Formula	Symmetry	System	Functional	Result	measured
Sc3Ni2Li3O8	F222, #22	-	r2SCAN+U	ΔE_f -2.8 eV per atom	-
InIrLa	P-62m, #189	-	PBE	net spin moment 0.0 Bohr magnetons per atom	-
PdBr2	P21/c, #14	-	r2SCAN+rVV10	atomic volume 25 Å^3/atom	PdBr2 (C2/c): volume 27.39 Å³/atom (diffraction)
RaCl2	Fm-3m	-	r2SCAN+rVV10	theoretical energy gap 5.7 eV	-
CoNiAc2O6	R-3, #148	-	r2SCAN	ΔE_f -2.5 eV per atom	-
Fe3ICl5	P31m	-	r2SCAN+rVV10	calculated density 3.72 g/cm3; energy relative to competing phases 19 meV/atom; cohesive energy (E_coh) 3.53 eV per atom	-
Zn4NiLaGe2	P4/mmm, #123	-	r2SCAN	net spin moment 0.0 Bohr magnetons per atom	-
K2BrCl	Cmc21	-	HSEsol	ΔE_f -2.0 eV per atom	-
VMoF6	Fm-3m	-	r2SCAN+U	atomic volume 16 Å^3/atom	-
CuI2O6	P21/m, #11	-	PBEsol	largest hopping integral in the frontier d bands 0.017 eV; spread of the on-site energies of the frontier d orbitals 0.00 eV; frontier d-band width 0.30 eV; dimension of the network formed by the dominant hoppings t_ij 3	-
CrScF5	C2/c, #15	-	r2SCAN+U+rVV10	calculated density 3.13 g/cm3; energy relative to competing phases 39 meV/atom	-
IrUY4	P4/mcc, #124	-	PBE	calculated density 7.86 g/cm3; energy relative to competing phases 242 meV/atom; cohesive energy (E_coh) 5.20 eV per atom; density of states at the Fermi level 1.84 per eV per atom	-
IrLaH6	Pa-3, #205	-	r2SCAN	ΔE_f -0.6 eV per atom	-
NiRbO2	Pmmn, #59	-	r2SCAN+rVV10	ΔE_f -1.2 eV per atom	-
Mn3GeTe2	R-3m, #166	-	r2SCAN	net spin moment 0.5 Bohr magnetons per atom	-
Ba2CuReO6	P63mc	no spin	r2SCAN	atomic volume 14 Å^3/atom	-